Simulation summary

CuP<sub>2</sub> (P2<sub>1</sub>/c), temperature: 300
functional: r2SCAN meta-GGA
lattice contribution to the c-axis thermal conductivity at 300 K from Boltzmann transport theory at the r2SCAN level: 3.07 W/(m·K)
measured: thermal conductivity 3.57 W/(m K) (single crystal, along a, 300 K, less the electrons' part, steady-state comparative method)

WBO3 (R-3c)
functional: HSE06 hybrid DFT
formation enthalpy: -1.81 eV/atom

Mg<sub>3</sub>ZnSb<sub>4</sub> (P2<sub>1</sub>), temperature: 300, bands: hse06, carriers: electrons, doping: 19
functional: AMSET without the carriers' screening of phonons (r²SCAN's bands fitted to HSE06's, with spin-orbit coupling)
AMSET thermopower at n = 10¹⁹ cm⁻³ and T = 300 K: -270 μV/K
AMSET power factor at 300 K and optimal electron doping: 36.2 μW/(cm K²)
AMSET power factor at 300 K and optimal electron doping along the most favourable axis: 46.0 μW/(cm K²)
AMSET peak σS² along the most favourable axis divided by σS² along the least favourable axis at equal n-type doping and 300 K: 2.3
zT_max (n-type, 300 K, assumed κ<sub>lat</sub>): 0.62

TiWB<sub>4</sub> (Immm)
functional: r2SCAN meta-GGA
crystallographic density D<sub>x</sub>: 8.89 g/cm^3
energy above the convex hull of competing phases: 87 meV/atom
cohesive energy: 6.89 eV/atom
DOS at the Fermi level: 0.31 per eV per atom

ScMgAl<sub>2</sub> (P3m1)
functional: r²SCAN+rVV10
formation enthalpy: -0.28 eV/atom

A15 Ta
functional: r2SCAN meta-GGA
formation enthalpy: 0.02 eV/atom

wilkmanite (Ni3Se4) (C2/m)
functional: r2SCAN meta-GGA
computed energy gap: 0.00 eV
measured: band gap 0 eV (metallic, no gap)

NbPtGe (Pnma), (012) facet
functional: r2SCAN meta-GGA
surface energy per unit area: 1.66 J/m2

CoRh2O4 (Fd-3m), element: O, hole: whole
functional: r²SCAN, with a whole hole
first inflection point of the O K-edge with a full core hole: 531.0 eV
full-core-hole first-peak position in O 1s XAS: 531.6 eV
cross-section σ at the first oxygen K-edge NEXAFS peak with a full 1s hole: 1.825 Mb
photon energy of the most intense O 1s NEXAFS resonance with a full core hole: 531.6 eV

Cd4ZnSe5 (R3m)
functional: r²SCAN+rVV10
net magnetic moment μ: 0.00 Bohr magnetons per atom

CdZn<sub>3</sub>Sb<sub>2</sub>Te<sub>3</sub> (P222<sub>1</sub>), (301) facet
functional: r²SCAN+rVV10
remark: may be polar
surface energy per unit area: 0.49 J/m2

MgZnS<sub>2</sub> (P-4m2), temperature: 300
functional: Boltzmann equation in r²SCAN+rVV10
BTE-calculated mean phonon thermal conductivity κ<sub>ph</sub> at 300 K using the r²SCAN functional: 17.84 W/(m·K)
lattice thermal conductivity along the least conductive direction at 300 K (dispersion-corrected r2SCAN): 15.4 W/(m·K)
lattice thermal conductivity anisotropy ratio κ<sub>max</sub>/κ<sub>min</sub> at 300 K (BTE, r2SCAN): 1.23
mean fractional phonon linewidth at T = 300 K from r²SCAN Boltzmann transport calculations: 1.00 %
fraction of the phonon thermal conductivity carried by interband tunneling at 300 K (r2SCAN BTE): 0.54 %

Na<sub>4</sub>Li<sub>2</sub>GeSbS<sub>2</sub> (I4/mmm)
functional: vdW-DF3-opt2
volume: 20.6 Å³ per atom

MnP-type WP (Pnma)
functional: r2SCAN meta-GGA
modulus of rigidity: 130 GPa
Young's modulus: 327 GPa

ZnGa<sub>2</sub>GeN<sub>4</sub> (I-42m), temperature: 300
functional: Boltzmann equation in r²SCAN
avg. lattice thermal conductivity (LTC) at 300 K with the r2SCAN meta-GGA: 88.6 W/(m·K)
smallest principal value of the lattice thermal conductivity tensor at 300 K from the Boltzmann transport equation with r²SCAN: 86.96 W/(m·K)
lattice thermal conductivity anisotropy ratio κ<sub>max</sub>/κ<sub>min</sub> at 300 K (BTE, r2SCAN): 1.06
mean fractional phonon linewidth at T = 300 K from r²SCAN Boltzmann transport calculations: 0.39 %
fraction of the phonon thermal conductivity carried by interband tunneling at 300 K (r2SCAN BTE): 0.20 %

Zr<sub>3</sub>SnO<sub>8</sub> (I-42m)
functional: r2SCAN meta-GGA
volume: 11.4 Å³ per atom

CsKI<sub>2</sub> (Fd-3m)
functional: HSE06 hybrid DFT
computed energy gap: 4.94 eV

LiVMoN<sub>3</sub> (P6<sub>3</sub>mc)
functional: r2SCAN meta-GGA
modulus of rigidity: 111 GPa
Young's modulus: 282 GPa

MgTi2N3 (P-3m1)
functional: r2SCAN meta-GGA
modulus of rigidity: 182 GPa
Young's modulus: 436 GPa

LiNi<sub>6</sub>O<sub>7</sub> (C2/m)
functional: r2SCAN meta-GGA
crystallographic density D<sub>x</sub>: 6.36 g/cm^3
energy above the convex hull of competing phases: 25 meV/atom
cohesive energy: 4.78 eV/atom
DOS at the Fermi level: 0.66 per eV per atom

HfIr<sub>3</sub>B<sub>4</sub> (P6<sub>3</sub>/m), gap: HSE06
functional: an index that was given by hand
remark: with an index that was given by hand
mask-induced best-focus difference between two pitches: 5.6 nm
layer thickness d (OD = 3, λ = 193 nm): 52 nm
dense-line contrast of the mask: 96.7 %
film refractive index at 193 nm: 2.12
k (film, λ = 193 nm): 2.03

TaNbMo<sub>2</sub>C<sub>2</sub>N<sub>2</sub> (Pmm2)
functional: r2SCAN meta-GGA
bulk resistivity at room temperature: 18.2 micro-ohm cm

Na<sub>2</sub>CN<sub>2</sub> (C2/m)
functional: r2SCAN meta-GGA
net magnetic moment μ: 0.00 Bohr magnetons per atom

CaMg<sub>4</sub>SnBi<sub>2</sub> (P6<sub>3</sub>/mmc)
functional: r²SCAN's bands fitted to HSE06's (with spin-orbit coupling)
E<sub>g</sub> of the adopted band structure in HSE06 with spin-orbit interaction: 0.35 eV

V<sub>4</sub>Mo<sub>2</sub>O<sub>15</sub> (C2/m)
functional: r²SCAN+U
crystallographic density D<sub>x</sub>: 3.84 g/cm^3
DOS at the Fermi level: 0.13 per eV per atom

Sc<sub>3</sub>Hf<sub>3</sub>Os<sub>4</sub>Ir<sub>2</sub> (P-3m1)
functional: r2SCAN meta-GGA
volume: 16.8 Å³ per atom

MgSeO<sub>4</sub> (Cmcm)
functional: a calculation of effective masses (r²SCAN on HSE06's structure, without spin-orbit coupling)
energy separation between the CBM and the opposite-spin conduction band edge: 0.00 eV
CB to CB+1 separation ΔE at the CBM k-point: 1.46 eV
minimum splitting between the top two valence bands near the VBM: 0.16 eV
hole effective mass in the lightest direction: 1.29 m0
highest hole effective mass in any crystal direction: 8.49 m0
splitting between the spin-up and spin-down valence band maxima: 0.00 eV

MgRh<sub>2</sub>S<sub>4</sub> (Fd-3m)
functional: r2SCAN meta-GGA
modulus of rigidity: 39 GPa
Young's modulus: 103 GPa

NaScTi15O32 (Pmm2), gap: HSE06, wavelength: 589, thickness: 500
functional: r²SCAN with independent particles and HSE06's gap, at long wavelengths
n(0) (IPA): 1.97
zero-frequency birefringence at the independent-particle level: 0.367

Na2BeSi5 (I-42d)
functional: r2SCAN meta-GGA
crystallographic density D<sub>x</sub>: 2.26 g/cm^3
energy above the convex hull of competing phases: 70 meV/atom
cohesive energy: 3.63 eV/atom

BaSrMgP<sub>2</sub> (Cmc2<sub>1</sub>)
functional: HSE06 hybrid DFT
computed minimum direct energy gap: 2.01 eV

Zr<sub>5</sub>Pb<sub>2</sub>Te (Cmcm)
functional: r²SCAN+rVV10
volume: 22.9 Å³ per atom